Calculated properties

formula; symmetry; case; theory; result; measured
ThPt2Sn2; P4/nmm; -; r2SCAN meta-GGA; cell volume per atom 22 Å^3/atom; -
AlAsO3; R-3; -; r2SCAN+rVV10; "theoretical minimum vertical gap of the isolated monolayer minus its band gap 0.44 eV; monolayer ionization potential 6.15 eV; vacuum level difference across the freestanding monolayer 0.00 eV; theoretical bulk-to-monolayer band-gap widening 1.00 eV; 2D magnetization M2D of a freestanding layer 0 μB per nm²"; -
CuMnSe2; No. 33; transition: Curie; PBE linear response, Monte Carlo; Curie temperature from linear-response exchange parameters 279 K; -
NaZnBi; No. 129; -; r2SCAN+rVV10; formation energy from the elements -0.3 eV/atom; -
B-type Sc2O3; -; -; HSE06 hybrid DFT; formation energy from the elements -3.7 eV/atom; Sc2O3 (C-type (bcc), Ia-3): formation enthalpy -1909 kJ/mol, or -3.957 eV/atom (298.15 K)
BaGe; Cmcm; (010) surface; DFT (PBE); work function 1.8 eV; -
CaAgSb; No. 62; -; r2SCAN meta-GGA; cell volume per atom 25 Å^3/atom; volume 24.75 Å³/atom (diffraction)
SrNiAs; P-6m2; -; r2SCAN meta-GGA; "crystallographic density Dx 5.69 g cm⁻³; signed distance to the hull of all other phases (positive above) 11 meV per atom; cohesive energy 3.98 eV/atom; electronic DOS g(EF) 0.62 per eV per atom"; -
Mn4NCl5; No. 82; -; r2SCAN+U+rVV10; net magnetization 0.0 μB/atom; -
FeF4; No. 43; -; r2SCAN+U+rVV10; net magnetization 0.0 μB/atom; -
Cs2GeI3Cl3; No. 160; -; HSE06 hybrid DFT; theoretical band gap 1.5 eV; -
CsCdBrCl2; P4/mmm; -; r2SCAN+rVV10; net magnetization 0.0 μB/atom; -